According to hybrid DFT (HSE06), Co3Mn3Nb2O16 [No. 1] has a theoretical smallest valence-to-conduction band separation at the same k-point of 2.67 eV.

At the hybrid DFT (HSE06) level, beta-CdP2 shows a theoretical smallest valence-to-conduction band separation at the same k-point of 2.30 eV and a theoretical E_g (with SOC) of 2.13 eV. In experiments on it, the band gap is 2.02 eV (single crystal, 293 K).

At the hybrid DFT (HSE06) level, Tl4ThSe4 [No. 12] shows a theoretical smallest valence-to-conduction band separation at the same k-point of 2.03 eV, a theoretical E_g (with SOC) of 1.62 eV and a theoretical minimum direct band gap with spin-orbit coupling of 1.78 eV.

According to hybrid DFT (HSE06), C6H15NO4 [No. 147] has a theoretical smallest valence-to-conduction band separation at the same k-point of 7.39 eV and a theoretical E_g (with SOC) of 7.26 eV.

According to r2SCAN+rVV10, Cs2Na2P2S6 [No. 12] has a theoretical smallest valence-to-conduction band separation at the same k-point of 2.72 eV.

At the hybrid DFT (HSE06) level, Na4GeS4 [No. 114] shows a theoretical smallest valence-to-conduction band separation at the same k-point of 3.55 eV and a theoretical E_g (with SOC) of 3.55 eV.

According to hybrid DFT (HSE06), K3Y3HfSe8 [No. 166] has a theoretical smallest valence-to-conduction band separation at the same k-point of 2.35 eV, a theoretical E_g (with SOC) of 2.18 eV and a theoretical minimum direct band gap with spin-orbit coupling of 2.18 eV.

At the hybrid DFT (HSE06) level, SrMn2F6 [No. 12] shows a theoretical smallest valence-to-conduction band separation at the same k-point of 4.97 eV.

At the hybrid DFT (HSE06) level, LaTaO4 [No. 36] shows a theoretical smallest valence-to-conduction band separation at the same k-point of 5.03 eV, a theoretical E_g (with SOC) of 4.89 eV and a theoretical minimum direct band gap with spin-orbit coupling of 4.97 eV.

At the hybrid DFT (HSE06) level, CuNi2TeO6 [No. 1] shows a theoretical smallest valence-to-conduction band separation at the same k-point of 2.99 eV and a theoretical E_g (with SOC) of 2.95 eV.

At the hybrid DFT (HSE06) level, VO2 [No. 29] shows a theoretical smallest valence-to-conduction band separation at the same k-point of 2.14 eV.

At the hybrid DFT (HSE06) level, Ni3Ti(PO4)4 [No. 6] shows a theoretical smallest valence-to-conduction band separation at the same k-point of 0.92 eV.

According to hybrid DFT (HSE06), Ag2BeSnTe4 [No. 121] has a theoretical smallest valence-to-conduction band separation at the same k-point of 0.31 eV, a theoretical E_g (with SOC) of 0.07 eV and a theoretical minimum direct band gap with spin-orbit coupling of 0.07 eV.

At the hybrid DFT (HSE06) level, Tl2ZrSe3 [P21/m] shows a theoretical smallest valence-to-conduction band separation at the same k-point of 0.87 eV, a theoretical E_g (with SOC) of 0.80 eV and a theoretical minimum direct band gap with spin-orbit coupling of 0.83 eV.

At the hybrid DFT (HSE06) level, CsBa2Al2F11 [No. 139] shows a theoretical smallest valence-to-conduction band separation at the same k-point of 9.60 eV and a theoretical E_g (with SOC) of 9.45 eV.

According to hybrid DFT (HSE06), C17H14CuN5S [No. 2] has a theoretical smallest valence-to-conduction band separation at the same k-point of 2.84 eV and a theoretical E_g (with SOC) of 2.83 eV.